First-principles data

- Ca3CdSn2 [P-3m1]: r²SCAN magnetic moment 0.0 μB per atom
- tetragonal SrAu2F8 [I422]: r²SCAN magnetic moment 0.0 μB per atom
- Li3CuFe4O12 [Immm]: r²SCAN magnetic moment 0.0 μB per atom
- rhombohedral Cs3AgSe2 [R-3c]: r²SCAN magnetic moment 0.0 μB per atom
- orthorhombic PrPtH5 [Pmc2_1]: r²SCAN (remark: 4f moments left out) magnetic moment 0.0 μB per atom
- orthorhombic RbPt4Sb2 [Cmmm]: r²SCAN+rVV10 magnetic moment 0.0 μB per atom
- trigonal Lu2O2Se [P-3m1]: HSE06 magnetic moment 0.0 μB per atom
- monoclinic NiMnSe2 [C2]: r²SCAN magnetic moment 0.8 μB per atom
- CsAlTi2O6 [I41/a]: r²SCAN+rVV10 magnetic moment 0.0 μB per atom
- orthorhombic InAlO3 [Pnma]: PBE magnetic moment 0.0 μB per atom
- orthorhombic Rh3Si [Pnma]: r²SCAN magnetic moment 0.0 μB per atom
- monoclinic ordered CsHgI2.5Br0.5 [C2]: r²SCAN magnetic moment 0.0 μB per atom
- triclinic NaMn2O4 [P-1]: r²SCAN+U magnetic moment 0.0 μB per atom
- monoclinic CuFe3S5 [Cc]: r²SCAN magnetic moment 0.0 μB per atom
- Lu2ZrO3F4 [Cm]: r²SCAN magnetic moment 0.0 μB per atom
- Ba6PdHg3 [Immm]: r²SCAN magnetic moment 0.0 μB per atom
- CoRhI6 [R3]: r²SCAN+rVV10 magnetic moment 0.0 μB per atom
- NbFeSi [Pnma]: PBE magnetic moment 0.0 μB per atom
- LiCrVF6 [P-31c]: r²SCAN+rVV10 magnetic moment 0.7 μB per atom
- BaTiSe3 [C2221]: r²SCAN magnetic moment 0.0 μB per atom
- Lu2Sc2Zr3O12 [P1]: r²SCAN magnetic moment 0.0 μB per atom
- tetragonal ordered In0.5Al0.5Se [I-4m2]: r²SCAN magnetic moment 0.0 μB per atom
- monoclinic Na4MgCo2O7 [C2]: r²SCAN+U magnetic moment 0.0 μB per atom
- tetragonal Ta5Sn2Si [I4/mcm]: r²SCAN magnetic moment 0.0 μB per atom
- monoclinic RhTeI [C2/m]: r²SCAN+D3 magnetic moment 0.0 μB per atom
- hexagonal EuPb2P2 [P6_3/mmc]: r²SCAN+rVV10 magnetic moment 0.0 μB per atom
- tetragonal LuNiC2 [P4/nmm]: r²SCAN magnetic moment 0.0 μB per atom
- tetragonal Cs2CdO2 [I4/mmm]: r²SCAN magnetic moment 0.0 μB per atom
- tetragonal CuAuI2 [I-42d]: r²SCAN+D3 magnetic moment 0.0 μB per atom
- tetragonal NaRuP [P4/nmm]: r²SCAN magnetic moment 0.0 μB per atom
- L10 FeNi: r²SCAN magnetic moment 1.8 μB per atom; vs experimental value: Fe0.5Ni0.5 (alloy, Fm-3m): saturation moment per atom 1.65 μB (magnetisation)
- cubic perovskite PbGeO3: r²SCAN magnetic moment 0.0 μB per atom